DFT results

formula; space group; case; method; mean atomic volume [Å3/atom]; measured
Mo2Ag2Cu; I4mm; at 8 GPa; optB88-vdW; 14.9; -
PbMg3Se4; I-42m; -; PBEsol; 28.9; -
Pb3BaSbSe2Br; Immm; -; PET-OMAD-S (machine-learned potential); 32.5; -
SnOsNbLi; F-43m; -; MACE-MPA-0 (machine-learned potential); 15.8; -
Ruddlesden-Popper Ba2SnO4; I4/mmm; -0.8% biaxial strain in the (001) plane; PET-OMat-S (machine-learned potential); 16.9; unstrained Ba2SnO4 (I4/mmm): volume = 16.17 Å³/atom (diffraction)
AlYZn4; P6/mmm; -; PBEsol; 17.0; -
Cd3Mg2S4Se; R3m; +1.5% biaxial strain parallel to (10-10); r2SCAN; 25.3; -
EuMg2As2; P-3m1; -1.5% biaxial strain parallel to (0001); PBEsol+D3(BJ)+U; 22.6; -
Al3InSc2N6; P-3m1; +0.8% biaxial strain parallel to (0001); SCAN0; 10.0; -
AuRb3Br2; I4/mmm; -; PBEsol; 40.3; -
Zn2Cd3MgSe6; P3m1; +2.4% biaxial strain parallel to (11-20); HSE06; 27.3; -
Zn2SrF6; C2/m; +2.4% biaxial strain parallel to (001); PBEsol; 14.9; -
ZnPtMg2; P4/mmm; -; PBEsol; 16.0; -
Freon 13 (CClF3); Cmc21; 2 GPa; rVV10; 13.6; -
ScCaSe2; R-3m; -; PBEsol; 22.0; -
Zn3Mg3GeSe8; C2/m; -; SevenNet-0 (machine-learned potential); 21.3; -